TaNO in C2/m, -1.5% uniaxial strain along [001]; PBEsol; mean atomic volume: 13.3 Å³ per atom [expt.: unstrained TaNO (C2/m): volume 13.51 Å³/atom (diffraction)]
BiInSb2S6 in Cm, at 2 GPa; rVV10; mean atomic volume: 24.1 Å³ per atom
PdNiGe2 in Pmc21; PBEsol; mean atomic volume: 14.5 Å³ per atom
MgPd2Ga in P63/mmc; r²SCAN+D3(BJ)-ATM; mean atomic volume: 16.3 Å³ per atom
B2Cl3I3 in P-6, at 0.5 gigapascals; HSE06+D3; mean atomic volume: 35.1 Å³ per atom
ZrGeC2 in P3m1; PBEsol; mean atomic volume: 14.1 Å³ per atom
TiTaW2 in F-43m; vdW-DF3-opt2; mean atomic volume: 16.3 Å³ per atom
Hg2Zn3S2Te3 in R3m; HSE06; mean atomic volume: 27.6 Å³ per atom
Cd2ZnSe2Te in I-4m2; r²SCAN+SOC; mean atomic volume: 28.6 Å³ per atom
NbRuIrMo in Pmmm; LDA; mean atomic volume: 14.7 Å³ per atom
PbSn3S4 in Cmmm; PBEsol; mean atomic volume: 24.1 Å³ per atom
B2 RhY in Pm-3m; LDA; mean atomic volume: 18.8 Å³ per atom [expt.: volume 19.77 Å³/atom (diffraction)]